Computed values

cubic BaSnO3 in Pm-3m, no. 221, +3% (111) biaxial strain
functional: PBE
computed bandgap energy: 0.00 eV
experimental value: unstrained BaSnO3 (cubic perovskite, Pm-3m): band gap = 2.95 eV (single crystal, optical transmission)

Gd7Ni5In6Ge3 in P-6
functional: PBE+U
formation energy per atom: -0.60 eV atom⁻¹

ordered Sn0.25Ge0.75O2 in Cmmm, no. 65, uniaxially strained by -2.4% along [010]
functional: HSE06@PBE
computed direct band gap: 3.110 eV

ordered Ge0.5Si0.5O2 in Cmmm, no. 65
functional: LDA
computed direct band gap: 3.026 eV